MnGe₄ (#69) was studied in MACE-MPA-0 (machine-learned potential), where its volume per atom equals 17.4 Å³ per atom.
YSc₂Au₃ (#123) was studied in GGA-PBEsol, where its volume per atom equals 20.0 Å³ per atom.
In₃Ga₂AlP₆ (#6) was studied in r²SCAN, where its theoretical lowest direct band-gap energy E_dir equals 1.579 eV.
Within mBEEF, TiCrNb16 (C2/m) is found to have a theoretical bandgap of 0.00 eV.
Ga7P5As2 (I-4m2) (on the lattice of In7P5As2) was studied in r²SCAN, where its mean nearest-neighbor separation equals 2.574 Å and its Ga-site bond length averaged over the 4 nearest neighbours equals 2.582 Å.
Within PBEsol+D3(BJ), CdHgZn₄Se₆ (#156) is found to have a volume per atom of 23.6 Å³ per atom.
bcc Fe (#229) (+1% (110) biaxial strain) was studied in MACE-MPA-0 (machine-learned potential), where its volume per atom equals 12.1 Å³ per atom. Measurements on unstrained Fe (Im-3m) find a volume of 11.73 Å³/atom (diffraction).
Mo₃Au₂ (#139) was studied in DFT-LDA (remark: doubtful: it includes the strain energy of another functional's geometry), where its formation energy from the elements equals 0.17 eV atom⁻¹.
Within HSE, CdCoF₅ (#71) (NM calculation) (remark: doubtful: two programs disagree under PBEsol) is found to have a unit cell dimension a of 3.706 Å.
LiAgCrO₄ (#82) was studied in HSE, where its theoretical lowest direct band-gap energy E_dir equals 3.272 eV and its optical transition energy (median) equals 7.616 eV.
K2CdSnI6 (R3) (-1% biaxial strain in the (0001) plane) was studied in MGGAC, where its theoretical lowest direct band-gap energy E_dir equals 2.317 eV.
Within r²SCAN+D3(BJ), C₁₀H₆Tl₂F₄N₄ (#12) (at a pressure of 1 GPa) is found to have a lowest q = 0 optical phonon frequency ν_opt (minus sign if imaginary) of 20.20 cm-1.
Within GGA-PBEsol, Mn2Fe3Co2Ni3 (P4/mmm) (remark: without LO-TO splitting) is found to have a highest optical phonon frequency at Γ of 298 cm-1.
Within PET-MAD-S 1.6+D3(BJ) (machine-learned potential), GaSCl (#156) is found to have a volume per atom of 23.4 Å³ per atom.
C5FeO5 (C2/c) (at 3 GPa) was studied in rVV10, where its lowest q = 0 optical phonon frequency ν_opt (minus sign if imaginary) equals 45.89 cm-1.
Tm₂O₂Se (#164) was studied in GGA-PBEsol, where its magnetization M equals 0.76 Bohr magnetons per atom.
Zr₈Ru₃Zn (#123) was studied in HSE, where its lowest q = 0 optical phonon frequency ν_opt (minus sign if imaginary) equals 45.90 cm-1.
Within SCAN, Ta₂RuCo (#123) (at a pressure of 12 GPa) is found to have a theoretical bandgap of 0.00 eV.
Within PET-MAD-S 1.6 (machine-learned potential), InGaAl₃Sb₅ (#160) (R3m configuration, 21% heteroatomic pairs) is found to have a formation energy from the elements of -0.24 eV atom⁻¹.
FeIr₂Al₄ (#123) was studied in MACE-MPA-0 (machine-learned potential), where its aggregate shear-wave velocity VS equals 3.315 km s⁻¹ and its Debye temperature from elastic constants equals 451.1 K.
PtNi₉ (#187) (NM calculation) was studied in BEEF-vdW, where its theoretical bandgap equals 0.00 eV.
Within GGA-PBEsol, Mg2SSe (P3m1) is found to have a mh* (harmonic average over directions) of 0.642 m0, a polycrystalline shear modulus in the Voigt-Reuss-Hill approximation of 16.08 GPa, a Young's modulus (Voigt–Reuss–Hill average) of 43.78 GPa, a single-crystal elastic constant C11 of 76.63 GPa and a single-crystal elastic constant C12 of 45.05 GPa.
Within EAM (force field), TiCu₄ (#87) (+1.5% (001) biaxial strain) is found to have a volume per atom of 13.0 Å³ per atom.
Cd3HgZn4Se8 (R3m) was studied in GGA-PBEsol, where its formation energy from the elements equals -0.54 eV atom⁻¹.
Within HLE17, Mg2Hg2S3Se (C2/m) is found to have a theoretical bandgap of 0.00 eV.
Within PET-MAD-S 1.6 (machine-learned potential), Mg₇Sn (#225) is found to have a volume per atom of 22.8 Å³ per atom.
Ba₃Bi₂O₇ (#139) (+2% (001) biaxial strain) was studied in GGA-PBEsol, where its average DOS within approximately ±0.4 eV of the Fermi level equals 0.150 states/eV per atom, its strain energy Es equals 7.783 meV per atom and its mean in-plane stress σ∥ (positive = tensile) equals 3.598 GPa.
LiGeBiSe3 (P3m1) was studied in HSE, where its theoretical lowest direct band-gap energy E_dir equals 1.375 eV, its polycrystalline shear modulus in the Voigt-Reuss-Hill approximation equals 16.74 GPa, its Young's modulus (Voigt–Reuss–Hill average) equals 43.98 GPa, its single-crystal elastic constant C11 equals 85.94 GPa, its single-crystal elastic constant C12 equals 28.91 GPa and its single-crystal elastic constant C13 equals 20.97 GPa.
Within r²SCAN+D3(BJ), WZr₂S₂Se₄ (#156) is found to have a mass per unit volume of 5.918 g/cm³, a mean nearest-neighbor separation of 2.603 Å, a unit cell dimension a of 3.497 Å, a lattice constant c of 19.77 Å and a Zr-site bond length averaged over the 6 nearest neighbours of 2.658 Å.
WSSe (#156) (P3m1 configuration, 33% heteroatomic pairs) was studied in r²SCAN+rVV10 (remark: doubtful: it includes the strain energy of another functional's geometry), where its E_rel (reference: P3m1 ordering, 13% unlike pairs) equals -0.169 meV per atom.
V₅Te₂ (#139) was studied in rVV10, where its average DOS within approximately ±0.2 eV of the Fermi level equals 1.021 states/eV per atom, its polycrystalline shear modulus in the Voigt-Reuss-Hill approximation equals 30.64 GPa, its Young's modulus (Voigt–Reuss–Hill average) equals 80.46 GPa, its single-crystal elastic constant C11 equals 177.0 GPa, its single-crystal elastic constant C12 equals 67.92 GPa and its single-crystal elastic constant C13 equals 30.06 GPa.
C9H6FeO8 (P-1) was studied in rVV10, where its volume per atom equals 11.5 Å³ per atom. As measured, it has a volume of 11.81 Å³/atom (100 K, diffraction).